As2 Ba3 O8 (R3̄m)
functional: HSE
volume: 15.9 Å³/atom
measured: volume = 15.63 Å³/atom (diffraction)

As1 Cd2 P3 Si2 (C2)
functional: r²SCAN
volume: 21.9 Å³/atom

Li1 N4 Zn5 (P4̄2m)
functional: r²SCAN
volume: 11.3 Å³/atom

Cu2 Rb2 Te4 Ti1 (P4₂/mcm)
functional: r2SCAN+rVV10
volume: 30.1 Å³/atom

Pd3Ga2O9 (C2/m)
functional: r²SCAN
volume: 13.6 Å³/atom

AgRh2Ir3Sb4Te2Se6 (P-3)
functional: r2SCAN+rVV10
volume: 20.8 Å³/atom

O2 Si1 (Fdd2)
functional: r²SCAN
volume: 11.7 Å³/atom
measured: O2 Si1 (P3221): volume = 12.56 Å³/atom (298 K, diffraction)

Ca2Ge (Fm-3m)
functional: r²SCAN
volume: 30.7 Å³/atom
measured: Ca2Ge (P63mc): volume = 31.39 Å³/atom (diffraction)

C5 N3 Nb4 Ti4 (R3̄m)
functional: r²SCAN
volume: 10.5 Å³/atom

Ge2 Mg3 (R3̄c)
functional: r²SCAN
volume: 20.4 Å³/atom

Mg3 N8 Ti5 (R3̄m)
functional: r²SCAN
volume: 9.6 Å³/atom

B6 Ca1 (Pm3̄m)
functional: r²SCAN
volume: 10.1 Å³/atom
measured: volume = 10.21 Å³/atom (diffraction)

TlCuO (I-4m2)
functional: r2SCAN+U
volume: 19.1 Å³/atom

Cu1 Mo1 O4 (P1̄)
functional: r2SCAN+U
volume: 12.8 Å³/atom

Ca1 Li2 S4 Si4 (P3̄m1)
functional: HSEsol
volume: 20.0 Å³/atom

Bi6 Sm5 (P4/nmm)
functional: r2SCAN+rVV10
volume: 32.2 Å³/atom

N5 Ta4 (I4/m)
functional: r²SCAN
volume: 11.2 Å³/atom

B1 F4 Li1 (Cmcm)
functional: r2SCAN+rVV10
volume: 9.7 Å³/atom
measured: B1 F4 Li1 (P3121): volume = 12.67 Å³/atom (200 K, diffraction)

KNaZnIn2O5 (P3m1)
functional: r²SCAN
volume: 13.1 Å³/atom

Ni1 O5 Pd4 (Ama2)
functional: r2SCAN+U
volume: 12.2 Å³/atom

K1 O2 Y1 (R3̄m)
functional: GGA-PBEsol
volume: 15.7 Å³/atom

Cu1 Fe2 H1 O4 (R3̄m)
functional: r2SCAN+rVV10
volume: 10.0 Å³/atom

Co4 Ge3 Sb6 Se3 (R3̄)
functional: r²SCAN
volume: 20.8 Å³/atom

CaSnBi2 (I-42d)
functional: r²SCAN
volume: 40.9 Å³/atom